First-principles data

Task: estimate the r2SCAN+rVV10 result for the (20-1) surface of Hg5Br2 [C2/c].
Answer: semilocal EA 4.61 eV and semilocal ionization energy 5.32 eV

Q: What does r2SCAN+rVV10 give for the (001) surface of CaSb2F12 [P-1, No. 2]?
A: The semilocal EA is 5.13 eV and the semilocal ionization energy is 11.23 eV.

Q: What does DFT (r2SCAN) give for the (10-1) surface of X1-lanthanum oxyorthosilicate?
A: The semilocal EA is 1.10 eV and the semilocal ionization energy is 6.21 eV.

Q: What does r2SCAN+rVV10 give for the (010) surface of barium tantalum oxide (Ba2Ta2O7) [Cmcm, No. 63]?
A: The semilocal EA is 3.99 eV and the semilocal ionization energy is 7.38 eV.

Task: estimate the r2SCAN+rVV10 result for the (112) surface of Ag2BeSiS4 [I-4] (remark: from the mean of two faces 0.5 eV apart; a learned potential puts a cut that couldn't be used 0.10 J/m² lower).
Answer: semilocal EA 3.62 eV and semilocal ionization energy 6.32 eV

Task: estimate the r2SCAN+rVV10 result for the (0001) surface of GeAs2Te4 [R-3m, No. 166].
Answer: semilocal EA 4.25 eV and semilocal ionization energy 4.39 eV

Q: What does DFT (r2SCAN) give for the (001) surface of BaSm2Mo4O16 [C2/c] (remark: 4f levels left out)?
A: The semilocal EA is 2.50 eV and the semilocal ionization energy is 6.43 eV.

Q: What does r2SCAN+rVV10 give for the (110) surface of beryllium telluride [F-43m, No. 216]?
A: The semilocal EA is 3.17 eV and the semilocal ionization energy is 5.34 eV.

Q: What does r2SCAN+rVV10 give for the (110) surface of NaGe2N3 [Cmc2_1, No. 36]?
A: The semilocal EA is 1.97 eV and the semilocal ionization energy is 5.07 eV.

Q: What does r2SCAN+rVV10 give for the (010) surface of K2(BF4)F2 [Cm, No. 8]?
A: The semilocal EA is 5.83 eV and the semilocal ionization energy is 8.49 eV.

Experiment gives the (110) surface of ZnS (F-43m) an electron affinity of 3.8 eV ((110) face, photoemission ionisation energy minus band gap) and an ionisation energy of 7.5 eV ((110) face, photoemission).
Task: estimate the r2SCAN+rVV10 result for the (110) surface of cubic zinc sulfide.
Answer: semilocal EA 3.62 eV and semilocal ionization energy 6.32 eV

Q: What does r2SCAN+rVV10 give for the (010) surface of monoclinic wolframite scandium niobate?
A: The semilocal EA is 3.37 eV and the semilocal ionization energy is 7.37 eV.

Q: What does DFT (r2SCAN) give for the (10-1) surface of magnesium mercury oxide (Mg5HgO6) [C2/m, No. 12]?
A: The semilocal EA is 2.41 eV and the semilocal ionization energy is 4.56 eV.

Q: What does r2SCAN+rVV10 give for the (110) surface of Ag2SiF6 [C2/m]?
A: The semilocal EA is 4.43 eV and the semilocal ionization energy is 7.33 eV.

In the lab, TlI (Cmcm) shows an electron affinity of 3 eV and an ionisation energy of 5.6 eV (p-type).
Task: estimate the r2SCAN+rVV10 result for the (010) surface of TlI [Cmcm] (remark: about 0.3 eV more on a face of like energy).
Answer: semilocal EA 2.94 eV and semilocal ionization energy 5.29 eV

Experimentally, CdSiAs2 (chalcopyrite, I-42d) has an electron affinity of 3.85 eV.
Q: What does r2SCAN+rVV10 give for the (110) surface of chalcopyrite cadmium silicon arsenide?
A: The semilocal EA is 3.99 eV and the semilocal ionization energy is 5.14 eV.

Task: estimate the r2SCAN+rVV10 result for the (110) surface of rubidium cadmium tin telluride (Rb2CdSnTe4) [I-42m, No. 121] (remark: about 2.1 eV more on a face of like energy).
Answer: semilocal EA 2.27 eV and semilocal ionization energy 3.33 eV

Task: estimate the r2SCAN+rVV10 result for the (100) surface of NaErS2 [I41/amd] (remark: 4f levels left out).
Answer: semilocal EA 2.86 eV and semilocal ionization energy 5.30 eV

Task: estimate the DFT (r2SCAN) result for the (010) surface of orthorhombic zinc germanium nitride.
Answer: semilocal EA 4.03 eV and semilocal ionization energy 6.29 eV

Task: estimate the r2SCAN+rVV10 result for the (100) surface of Cu2ZnSiTe2S2 [C2, No. 5].
Answer: semilocal EA 3.48 eV and semilocal ionization energy 4.62 eV

Experiment gives CuGaSe2 (I-42d) an electron affinity of 4 eV.
Q: What does r2SCAN+rVV10 give for the (110) surface of chalcopyrite copper gallium diselenide?
A: The semilocal EA is 4.49 eV and the semilocal ionization energy is 5.08 eV.

In experiments on the (100) surface of Si (Fd-3m), the electron affinity is 3.83 eV ((100) face, angle-resolved UPS) and the ionisation energy is 5.3 eV (diamond, single crystal, (100) face, clean 2x1 reconstructed surface).
Task: estimate the r2SCAN+rVV10 result for the (100) surface of diamond cubic Si [Fd-3m].
Answer: semilocal EA 4.44 eV and semilocal ionization energy 5.17 eV

Task: estimate the r2SCAN+rVV10 result for the (10-10) surface of silver aluminate [P6_3/mmc, No. 194].
Answer: semilocal EA 3.92 eV and semilocal ionization energy 5.83 eV

Task: estimate the r2SCAN+rVV10 result for the (021) surface of GdV3O9 [P21/m] (remark: the crystal distorts in a learned potential).
Answer: semilocal EA 6.48 eV and semilocal ionization energy 7.68 eV

Q: What does r2SCAN+rVV10 give for the (11-20) surface of rhombohedral lanthanum gallate [R-3c, No. 167] (remark: about 1.1 eV less on a face of like energy)?
A: The semilocal EA is 2.24 eV and the semilocal ionization energy is 6.77 eV.

Task: estimate the r2SCAN+rVV10 result for the (11-20) surface of InAsO3 [R3m, No. 160] (remark: a learned potential puts a cut that couldn't be used 0.08 J/m² lower).
Answer: semilocal EA 4.20 eV and semilocal ionization energy 7.86 eV

Task: estimate the r2SCAN+rVV10 result for the (112) surface of AlPO4 [Cmcm].
Answer: semilocal EA 1.94 eV and semilocal ionization energy 8.08 eV

Q: What does r2SCAN+rVV10 give for the (11-20) surface of barium niobium tungsten oxide (Ba4Nb2WO12) [R3m, No. 160] (remark: a learned potential puts a cut that couldn't be used 0.38 J/m² lower)?
A: The semilocal EA is 3.47 eV and the semilocal ionization energy is 6.68 eV.

Task: estimate the r2SCAN+rVV10 result for the (0001) surface of RbK2ScV2O8 [P-3m1].
Answer: semilocal EA 2.67 eV and semilocal ionization energy 6.19 eV

Q: What does DFT (r2SCAN) give for the (0001) surface of lithium tantalum oxide (LiTaO2) [P6_3/mmc, No. 194]?
A: The semilocal EA is -1.00 eV and the semilocal ionization energy is 1.15 eV.

Q: What does r2SCAN+rVV10 give for the (010) surface of cesium thulium mercury sulfide (CsTmHgS3) [Cmcm, No. 63] (remark: 4f levels left out)?
A: The semilocal EA is 0.85 eV and the semilocal ionization energy is 3.29 eV.

Q: What does r2SCAN+rVV10 give for the (100) surface of CaNd2Te4 [I-42d] (remark: 4f levels left out)?
A: The semilocal EA is 3.21 eV and the semilocal ionization energy is 4.59 eV.